DFT results

CrB-type NiB by r2SCAN+rVV10 → lattice parameter a 2.907 angstrom, cell length b 7.299 angstrom, c-axis lattice parameter 2.960 angstrom [experimental value: a = 2.93 Å (oC8, on the paper's own axes)]
Cu3CdTi4O12 (space group No. 204) by r2SCANh (remark: in its own antiferromagnetic order) → net spin moment 0.00 Bohr magnetons per atom
PbF2 (space group Fm-3m) by vdW-DF2 → formation energy from the elements -2.66 eV atom⁻¹ [experimental value: formation enthalpy = -676.13 kJ/mol (beta)]
monoclinic CuO (space group C2/c) by BEEF-vdW (remark: the same as without the splitting, since it is a metal in BEEF-vdW) → highest zone-center phonon frequency with LO-TO splitting 500 cm⁻¹
Si-I by r2SCAN → volume per atom 20.2 Å³/atom [experimental value: volume = 20.02 Å³/atom (300 K, diffraction)]
delta-WC by MACE-MPA-0 (a learned potential that was trained on PBE), at its own relaxed structure and not DFT's → formation energy from the elements -0.05 eV atom⁻¹ [experimental value: formation enthalpy = -9.67 kcal/mol (α, 298.15 K)]
Fe2BP3O12 (space group No. 176), on the r2SCAN+U structure by r2SCAN+U with independent particles and HSE06's gap, where absorption reaches 1 per μm → calculated optical gap 4.15 eV
YNiSb (space group No. 216) by vdW-DF2 → formation energy from the elements -0.83 eV atom⁻¹
β-CoAl by B3LYP → m_spin(Co) 1.02 Bohr magnetons
monoclinic NiWO4 by HSEsol → static dielectric constant ε_0 14.3 [experimental value: static permittivity = 13.6 (298 K, eps22, at 5-500 kHz)]
Bi2ZnB2O7 (space group No. 32) by r2SCAN+rVV10 → cohesive energy E_coh 5.26 eV atom⁻¹
MgCr2O4 (space group Cmcm) by HSE06 → calculated direct band gap 4.22 eV [experimental value: MgCr2O4 (Fd-3m): band gap = 3.1 eV (nanostructure)]
inverse spinel NiFe2O4 (space group No. 74) by optB88-vdW → net spin moment 0.28 Bohr magnetons per atom [experimental value: NiFe2O4 (inverse spinel, Fd-3m): saturation moment per atom = 0.329 μB (extrapolated to 0 K)]
La2O2Te (space group No. 139) by vdW-DF-cx → volume per atom 21.7 Å³/atom [experimental value: volume = 22.13 Å³/atom (diffraction)]
diaspore (AlO(OH)) (space group No. 62) by r2SCAN → cohesive energy E_coh 5.40 eV atom⁻¹
TiOBr (space group No. 59) by BLYP (remark: it relaxed far from the starting structure) → formation energy from the elements -2.23 eV atom⁻¹
B20 FeGe (space group P213) by B3LYP → m_spin(Fe) 2.75 Bohr magnetons [experimental value: ordered moment = 1 μB (for Fe)]
hexagonal LuMnO3 (space group No. 185) by SCAN → volume per atom 11.8 Å³/atom [experimental value: volume = 12.04 Å³/atom (diffraction)]
LiV3O8 (space group No. 11) by RPBE → highest zone-center phonon frequency with LO-TO splitting 1021 cm⁻¹
Bi3(TeO6)(BO3) (space group No. 173) by vdW-DF2 → formation energy from the elements -1.60 eV atom⁻¹
BaHgSe2 (space group No. 26) by PBEsol → volume per atom 30.2 Å³/atom [experimental value: volume = 30.76 Å³/atom (153 K, diffraction)]
ZnCr2O4 (space group No. 227) by LDA (remark: without LO-TO splitting) → highest optical phonon frequency at Γ 692 cm⁻¹ [experimental value: highest zone-centre phonon = 688 cm⁻¹ (cubic spinel, single crystal, 300 K, Raman scattering)]
LaTi2Al20 (space group No. 227) by LDA → net spin moment 0.00 Bohr magnetons per atom
t-Na3PS4 by PBE0 (remark: the highest polar mode's) → zone-centre transverse optical phonon frequency 578 cm⁻¹